Simulation summary

According to PET-OMat-S (machine-learned potential), In$_4$N$_2$PSb (#8) (+2% (001) biaxial strain) has a volume of 23.2 Å³/atom. At the MACE-MPA-0 (machine-learned potential) level, Ga2AlN3 (P3m1) (P3m1 order with 33% unlike pairs) shows a formation energy of -0.84 eV/atom. At the DFT-r2SCAN level, CoFe$_7$ (#187) (at 4 gigapascals) shows a lattice constant a of 4.847 Å, a lattice constant c of 3.833 Å, a density of 9.581 g/cm³, a mean distance to the nearest neighbour of 2.372 Å and a mean distance from the Co site to its 12 nearest neighbours of 2.397 Å. At the LDA (VWN) level, zirconia (#137) (at 7.5 gigapascals) shows a calculated band gap of 3.92 eV. Experimentally, ZrO2 (tetragonal, P42/nmc) at ambient pressure has a band gap of 5.8 eV. At the PBEsol+D3(BJ) level, Al$_4$Se$_3$S (#6) shows a hole mass (harmonic mean over directions) of 0.445 m_e. At the DFT-PBE level, zinc-blende boron nitride (+2% (001) biaxial strain) shows a static dielectric constant of 7.2. Measurements on unstrained BN (cubic, F-43m) find a static permittivity of 7.1 (300 K, IR reflectivity). According to DFT-PBE, CsCl-type PdAl has a volume of 14.5 Å³/atom. At the DFT-PBEsol level, SnAuLi$_2$ (#216) shows a density of states within about 0.2 eV of the Fermi level of 0.251 states/eV per atom, a mean Fermi velocity of 10.51 10⁵ m/s, a shear modulus (Hill average) of 28.60 GPa, a Young's modulus (Hill average) of 74.97 GPa, an elastic constant C11 of 80.50 GPa and an elastic constant C12 of 58.71 GPa. At the optB88-vdW level, Ge$_2$ZrTiO$_6$ (#160) (+1.2% strain applied along the [0001] axis) shows a calculated smallest direct gap of 2.756 eV. According to DFT-PBEsol, AlGaN$_2$ (#6) (+1.5% (100) biaxial strain) has a lattice constant a of 5.033 Å, a lattice constant b of 2.969 Å, a lattice constant c of 7.276 Å, a density of 5.714 g/cm³, a mean distance to the nearest neighbour of 2.050 Å and a shortest distance from Ga to its first shell of neighbours of 2.068 Å. At the PET-OMat-S (machine-learned potential) level, NbMo5N6 (C2/m) shows a volume of 10.2 Å³/atom. According to GFN1-xTB (tight binding), Al$_5$PAs$_3$Sb (#44) (+1.2% (001) biaxial strain) has an energy relative to the unstrained cell of 1.512 meV/atom and a mean in-plane stress, positive in tension of 0.894 GPa. According to DFT-PBE, cubic niobium carbide has a volume of 11.2 Å³/atom. Measurements on it find a volume of 11.16 Å³/atom (diffraction). According to GLLB-SC, a 2D sheet of zinc tungstate has a calculated smallest direct gap of 5.840 eV. According to WC, β-tin nitride (remark: without LO-TO splitting) has a highest zone-center phonon of 759 cm-1. At the r²SCAN+rVV10 level, HfTiN2 (P4/mmm) shows a volume of 10.6 Å³/atom. According to revPBE, titanium monosilicide (#65) has a density of states within about 0.2 eV of the Fermi level of 0.596 states/eV per atom and a mean Fermi velocity of 4.160 10⁵ m/s. At the PET-OMat-S (machine-learned potential) level, MnSnSr$_2$O$_6$ (#123) (remark: not the ground state) shows a bulk modulus of 134 GPa. According to DFT-PBE, BiAgAsI (#26) has a volume of 32.7 Å³/atom. According to DFT-PBEsol, SmBCO (samarium barium copper oxide) has a volume of 13.1 Å³/atom. When it is measured, the volume is 13.57 Å³/atom (diffraction). At the DFT (LDA) level, Sn$_2$FeNaO$_6$ (#15) (FM) shows a largest spin moment on one atom of 3.907 μB. At the PET-MAD-S 1.6 (machine-learned potential) level, CsCl-type TiRu shows a longitudinal speed of sound in a polycrystal of 5.977 km/s, a transverse speed of sound in a polycrystal of 3.475 km/s and an elastic Debye temperature of 470.6 K. According to DFT (LDA), SnFe$_4$Ti$_2$C (#123) (-1.2% (100) biaxial strain) has a calculated band gap of 0.00 eV. According to LAK, HfSnO4 (P-4m2) has a calculated smallest direct gap of 2.979 eV.